Simulation summary

Task: estimate the DFT (PBE) result for Al$_2$GaInN$_3$P (Pm, #6).
Answer: cell volume per atom 16 Å³/atom

Experimentally, WS2 (R3m) has a volume of 17.74 Å³/atom (diffraction).
Q: What does DFT-LDA give for tungsten disulfide (Cm, #8)?
A: The cell volume per atom is 17 Å³/atom.

Task: estimate the PET-OMAD-S+D3(BJ) (machine-learned potential) result for InScAl2N4 (Pm).
Answer: cell volume per atom 12 Å³/atom

In the lab, GaSe (P-6m2) shows a volume of 24.14 Å³/atom (diffraction).
Q: What does PET-MAD-S 1.6 (machine-learned potential) give for gallium selenide (P6$_3$/mmc, #194)?
A: The cell volume per atom is 21 Å³/atom.

Q: What does DFT (PBE) give for TaV$_4$ (C2/m, #12)?
A: The cell volume per atom is 15 Å³/atom.

Q: What does DFT (PBEsol) give for GeSi$_2$Sn (R3m, #160)?
A: The cell volume per atom is 24 Å³/atom.

Experiment gives GaInO3 (P63/mmc) a volume of 11.42 Å³/atom (diffraction).
Task: estimate the DFT (PBEsol) result for GaInO$_3$ (R3c, #161).
Answer: cell volume per atom 11 Å³/atom

Task: estimate the MACE-MPA-0 (machine-learned potential) result for Ba$_3$CdO$_4$ (Pm$\bar{3}$m, #221).
Answer: cell volume per atom 20 Å³/atom

Experiment gives TlSe (I4/mcm) a volume of 28.02 Å³/atom (diffraction).
Q: What does rev-vdW-DF2 give for tetragonal thallium monoselenide?
A: The cell volume per atom is 29 Å³/atom.

Task: estimate the PET-MAD-S 1.6+D3(BJ) (machine-learned potential) result for BiSbSe$_2$Te (P2/m, #10).
Answer: cell volume per atom 30 Å³/atom

Q: What does PET-OMat-S (machine-learned potential) give for In3GaN4 (Cm)?
A: The cell volume per atom is 15 Å³/atom.

Q: What does PET-OMat-S+D3(BJ) (machine-learned potential) give for Al$_2$Ga$_3$P$_5$ (R3m, #160)?
A: The cell volume per atom is 20 Å³/atom.

In experiments on Al (Fm-3m), the volume is 16.60 Å³/atom (diffraction).
Task: estimate the MACE-MPA-0 (machine-learned potential) result for hexagonal close-packed aluminum.
Answer: cell volume per atom 16 Å³/atom

Task: estimate the DFT-LDA result for GeSn$_2$Te$_3$ (C2/m, #12).
Answer: cell volume per atom 29 Å³/atom

Task: estimate the SevenNet-l3i5 (machine-learned potential) result for PbSi (P6$_3$mc, #186).
Answer: cell volume per atom 32 Å³/atom

Q: What does DFT (PBE) give for Ge$_2$Mo$_3$Si$_4$ (C2/m, #12)?
A: The cell volume per atom is 14 Å³/atom.